Computed values

formula & symmetry & case & functional & result & measured \\
\hline
Al$_{31}$Si$_{16}$SbTe$_{16}$ & P2, monoclinic & - & HSEsol & calculated band gap with spin-orbit coupling 0.74 eV; density 3.43 g/cm³; energy above competing phases 77 meV/atom & - \\
rubidium molybdenum selenide RbMo₃Se₃ & P6₃/m, hexagonal & - & r2SCAN & calculated band gap 0.00 eV & - \\
Sr$_{2}$Pt$_{4}$In$_{3}$ & Cmce, orthorhombic & - & PBEsol & density 11.39 g/cm³; energy above competing phases 27 meV/atom; states at Fermi level 0.40 per eV per atom & - \\
Al$_{3}$BN$_{4}$ & Cm, monoclinic & - & HSE06 & calculated least direct gap 5.32 eV; density 3.33 g/cm³; energy above competing phases 262 meV/atom & - \\
Ruddlesden–Popper Sr$_{3}$Ti$_{2}$O$_{7}$ & - & - & HSE06 & complexity factor of the electrons in HSE06 3.4; electron mass in HSE06, in the lightest direction 0.42 mₑ; least vertical distance from the electrons' band to the next, near its edge, in HSE06 0.07 eV; assured complexity factor of the electrons in HSE06 3.4; assured density-of-states mass of the electrons in HSE06 1.41 mₑ; least vertical distance from the electrons' band to the next, near its edge, in HSE06, up to 5 eV 0.07 eV & - \\
Cu8Ga7AlO16 & P1 & (10-2) surface & r2SCAN & surface energy 1.01 J/m2 & - \\
Mg8Hg8Zn16TeSe31 & Cm & - & HSEsol & calculated band gap with spin-orbit coupling 1.71 eV; density 5.66 g/cm³; energy above competing phases 30 meV/atom & - \\
BaTa$_{2}$O$_{6}$ (barium metatantalate) & Pbam, orthorhombic & - & HSE06 & volume 13.9 Å³/atom & - \\
Zn$_{12}$WMo$_{11}$O$_{48}$ & C2, monoclinic & - & r2SCANh & volume 10.8 Å³/atom & - \\
TaNbO4 & C2/m & - & G0W0 from r2SCAN (with r2SCAN's spin-orbit coupling added) & calculated least direct gap by G0W0 with spin-orbit coupling 1.12 eV; calculated excess of the least direct gap over the band gap by G0W0 with spin-orbit coupling 0.29 eV & - \\
InTe2 & Pnnm & (130) surface & r2SCAN+rVV10 & work function 5.19 eV & - \\
Au (gold) & Fm-3m, cubic & - & r2SCAN+rVV10 & calculated band gap 0.00 eV & band gap 0 eV (a metal, no gap) \\